Within DFT-LDA, Al2Te3 (aluminum telluride) (I4_1md) is found to have a calculated VBM–CBM gap of 1.50 eV. Measurements on Al2Te3 (phase not stated) find a band gap of 2.4 eV.
the V-Ir compound V5Ir (Cmmm) (under an applied pressure of 8 GPa) was studied in DFT-LDA, where its calculated VBM–CBM gap equals 0.00 eV.
TaNiB (tantalum nickel boride) (Cmcm) was studied in HSE06 hybrid DFT, where its calculated VBM–CBM gap equals 0.00 eV.
Within HSE06 hybrid DFT, Bi3SbV4O16 (P2) is found to have a calculated VBM–CBM gap of 3.03 eV.
Mg2Y2MnS6 (magnesium yttrium manganese sulfide) (C2/m) was studied in r2SCAN meta-GGA, where its calculated VBM–CBM gap equals 1.49 eV.
Within rev-vdW-DF2, Zr2TiPtSe8 (zirconium titanium platinum selenide) (P2/m) (under an applied pressure of 2 GPa) is found to have a calculated VBM–CBM gap of 0.00 eV.
HfZrPdS6 (hafnium zirconium palladium sulfide) (P1) ((010) in-plane biaxial strain of +2%) was studied in HSE06+D3, where its calculated VBM–CBM gap equals 1.45 eV.
Sr2GeO2Te2 (C2/m) (under an applied pressure of 3 GPa) was studied in HSE06 hybrid DFT, where its calculated VBM–CBM gap equals 1.38 eV.
Sr2Ag2ZrSe4S (Cm) was studied in HSE06 hybrid DFT, where its calculated VBM–CBM gap equals 0.97 eV.
Within HSE06 hybrid DFT, SrLa2ZrO6 (strontium lanthanum zirconium oxide) (R-3) is found to have a calculated VBM–CBM gap of 5.47 eV.
Mo2SSe3 (Pmn2_1) was studied in B3PW91, where its calculated VBM–CBM gap equals 1.94 eV.
Within DD-r²SCANH, paratellurite (TeO2) (uniaxial strain ε = +2% along [001]) is found to have a calculated VBM–CBM gap of 4.76 eV. When unstrained TeO2 (α, P41212) is measured, the optical gap is 3.75 eV.
Within HSE06 hybrid DFT, Ag2MnSeO6 (R3) (up-up-down spin configuration) is found to have a calculated VBM–CBM gap of 1.77 eV.
Within WC, BaTa4O6 (barium tantalum oxide) (P4/mmm) is found to have a calculated VBM–CBM gap of 0.00 eV.
Cu2CdGeTe4 (Ama2) was studied in HSE06 hybrid DFT, where its calculated VBM–CBM gap equals 0.00 eV.
InGaN2 (indium gallium nitride) (R3m) was studied in HSE06@PBE, where its calculated VBM–CBM gap equals 1.15 eV. Experimentally, In0.5Ga0.5N (alloy, wurtzite, P63mc) has a band gap of 1.75 eV (film, 295 K, optical absorption).